At the optB88-vdW level, Mo_Mg in chalcopyrite magnesium silicon arsenide (I-42d, no. 122) (substitution level 1/10) (remark: doubtful) shows a calculated widest band gap in the vicinity of the Fermi level of 0.627 eV. In experiments on undoped MgSiAs2 (I-42d), the optical gap is 1.83 eV (at an unstated temperature).